Simulation summary

[PET-OMAD-S (machine-learned potential)] CdInAsS [R3m]: elastic constant C44 = 17.33 GPa, Poisson's ratio (Hill average) = 0.332, longitudinal speed of sound in a polycrystal = 4.008 km/s, transverse speed of sound in a polycrystal = 2.009 km/s, elastic Debye temperature = 224.7 K
[MACE-MPA-0 (machine-learned potential)] ordered Cs0.25Rb0.75PbBr3 [Pm]: bulk modulus = 11 GPa
[WC] K2MgZrS4 [P2/m]: theoretical band gap = 1.12 eV
[DFT-HSE06] NiAs-type CoS [P63/mmc]: volume = 12.2 Å³/atom; vs experiment: volume 12.66 Å³/atom (diffraction)
[DFT-HSE06] Al2B2PAs3 [Cm]: volume = 17.4 Å³/atom
[DFT-r2SCAN] ZnHg2SeTe2 [P3m1] (remark: without LO-TO splitting): top optical phonon = 182 cm-1
[DFT-r2SCAN] TiCoAl5 [P4/mmm]: phonon-limited resistivity at 300 K = 11.1 μΩ cm
[DFT-PBEsol] BaPdGa3 [I4mm]: lowest optical phonon at the zone centre (negative if imaginary) = 74.53 cm⁻¹, resistivity from phonons at 300 K (in the basal plane) = 20.36 μΩ cm, resistivity from phonons at 300 K (along c) = 33.36 μΩ cm, electron-phonon coupling constant λ = 0.535, electrons' mean free path at 300 K = 6.212 nm
[r2SCAN+rVV10] MnSnS4 [P2/m], +4.5% [010]/[001] shear strain: net moment = 0.50 μB/atom
[DFT-r2SCAN] beta-Nb2N [P-31m]: density of states within about 0.2 eV of the Fermi level = 0.373 states/eV per atom
[rev-vdW-DF2] Zr3Sb [Pm-3m], cell parameters taken from Ti3Sb: density of states within about 0.2 eV of the Fermi level = 1.249 states/eV per atom, mean Fermi velocity = 3.785 10⁵ m/s
[DFT-HSE06] GeSi2 [Imma]: theoretical band gap = 1.05 eV
[DFT-PBEsol] GeZr2TiO8 [Cmm2]: volume = 11.3 Å³/atom
[PET-OMat-S (machine-learned potential)] ZrPd3Si2 [P6/mmm]: energy of formation = -0.55 eV/atom
[DFT-r2SCAN] Mg3NiO4 [Pm-3m], uniaxially strained by -1.5% along [110]: net moment = 0.00 μB/atom
[DFT-HSE06] bixbyite In2O3 [Ia-3] (remark: doubtful: it includes the strain energy of another functional's geometry): energy of formation = -1.63 eV/atom; vs experiment: formation enthalpy -925.8 kJ/mol, or -1.919 eV/atom (298 K, Kubaschewski thermochemical tables)
[PET-OMat-S+D3(BJ) (machine-learned potential)] ordered ScIn0.5Ga0.5S3 [Pm]: highest zone-centre vibration of the computed cell = 382.2 cm⁻¹, energy of mixing from ScInS3 and ScGaS3 in the P21/m structure = 8.941 meV/atom
[DFT-HSE06] ordered K1.5Rb0.5GeAs2 [Cm]: lattice constant a = 15.29 Å, lattice constant b = 6.602 Å, lattice constant c = 7.151 Å, density = 3.365 g/cm³, mean distance to the nearest neighbour = 2.862 Å, β of the conventional cell = 117.7 °
[optB88-vdW] ordered Ga0.25Al0.75Sb0.25As0.75 [P3m1] (remark: doubtful: it includes the strain energy of another functional's geometry): energy of formation = -0.39 eV/atom
[DFT-HSE06] Zr2Te3SeCl4 [Cm], +1.5% shear strain between [100] and [010] (remark: doubtful: two programs disagree under PBEsol): theoretical band gap = 1.74 eV
[PET-MAD-S 1.6 (machine-learned potential)] Zn7Se3Te4 [R3m]: bulk modulus = 52 GPa
[vdW-DF-cx] V4GaSn [P4/mmm], cell parameters taken from V4GaGe: density of states within about 0.2 eV of the Fermi level = 0.695 states/eV per atom
[DFT-PBEsol] Al2SiSe [I-42d]: elastic constant C13 = 47.81 GPa, elastic constant C33 = 95.05 GPa, elastic constant C44 = 39.61 GPa, Poisson's ratio (Hill average) = 0.288, longitudinal speed of sound in a polycrystal = 6.043 km/s, transverse speed of sound in a polycrystal = 3.299 km/s
[AM05] Hf2ZrIn [P4/mmm] (remark: without LO-TO splitting): top optical phonon = 179 cm-1